With r2SCAN+rVV10, we obtain for Lu2ScCo3C6 (No. 5) an average volume per atom of 11 Å³/atom.
With PBEsol0, we obtain for InFeF6 (No. 2) (-1.5% uniaxial strain along [11-20]) an average volume per atom of 14 Å³/atom.
With HSE06 hybrid DFT, we obtain for famatinite Cu3SbS4 (I-42m) (-2% uniaxial strain along [100]) an average volume per atom of 20 Å³/atom. Measurements on unstrained Cu3SbS4 (I-42m) find a volume of 19.49 Å³/atom (diffraction).
With HSE06 hybrid DFT, we obtain for InS (No. 58) an average volume per atom of 25 Å³/atom. Experiment gives InS (Pnnm) a volume of 23.29 Å³/atom (diffraction).